First-principles data

Crystal & Symmetry & Case & Theory & Remark & Result & observed \\
\hline
V$_4$InGeN$_2$ & No. 187 & - & HSE06 & - & density of states within about 0.2 eV of the Fermi level 0.497 states/eV per atom & - \\
1T-SnSe$_2$ & - & +2.25% shear deformation between [11-20] and [0001] & HSE06+D3 & - & mean distance to the nearest neighbour 2.695 Å; shortest distance from Se to its first shell of neighbours 2.695 Å; longest distance from Se to its first shell of neighbours 2.703 Å & - \\
NaAlAsH & P63mc & on the lattice of NaAlPH & HSE06 & - & lowest optical phonon at the zone centre (negative if imaginary) 64.56 cm⁻¹ & - \\
CaAg2SiTe4 & I-42m & - & r2SCAN & - & energy of formation -0.50 eV per atom & - \\
Ga5AlN6 & Cmmm & +2% biaxial strain in the (001) plane, other dimensions held & r2SCAN & - & lowest optical phonon at the zone centre (negative if imaginary) 134.3 cm⁻¹; mean electronic relative permittivity 7.144; long-wavelength refractive index (mean over directions) 2.673 & - \\
ordered CdS$_{0.75}$Se$_{0.125}$Te$_{0.125}$ & No. 160 & +2% [0001] uniaxial strain & HSE06 & - & volume 27.2 Å³ per atom & - \\
Ta$_4$GeP$_3$ & No. 5 & - & r2SCAN+SOC & doubtful: the cell and its end members may not have kept one structure & energy of mixing from TaGe and TaP in the I41md structure 13.47 meV/atom & - \\
CoPtCu & No. 129 & - & PBEsol & - & net moment 0.64 μB per atom & - \\
Al$_3$PSb$_2$ & No. 25 & - & HSE06 & doubtful: it includes the strain energy of another functional's geometry & energy of formation -0.38 eV per atom & - \\
LaZrPO$_6$ & No. 149 & - & PBEsol & - & hole mass (harmonic mean over directions) 1.153 m_e; shear modulus (Hill average) 60.30 GPa; Young's modulus (Hill average) 160.6 GPa; elastic constant C11 294.9 GPa; elastic constant C12 158.5 GPa & - \\
CaTaNO2 & P4mm & - & PBEsol & doubtful & hole mass (harmonic mean over directions) 0.592 m_e & - \\
K$_2$PdO$_3$ & No. 12 & - & PBEsol & doubtful & mean electronic relative permittivity 6.948; long-wavelength refractive index (mean over directions) 2.636 & - \\
La$_4$Cu$_2$LiZnSi$_4$ & No. 44 & - & HSE06 & - & volume 22.1 Å³ per atom & - \\
Li$_2$CdSnBr$_6$ & No. 146 & - & MACE-MPA-0 (machine-learned potential) & without LO-TO splitting & top optical phonon 216 cm⁻¹ & - \\
Zn$_3$MoN$_4$ & No. 121 & - & r2SCAN & - & volume 12.1 Å³ per atom & Zn3MoN4 (Pmn21): volume = 12.33 Å³/atom (295 K, diffraction) \\
ordered Sc$_{0.25}$Ga$_{0.25}$Al$_{0.5}$N & No. 6 & - & r2SCAN & - & volume 11.6 Å³ per atom & - \\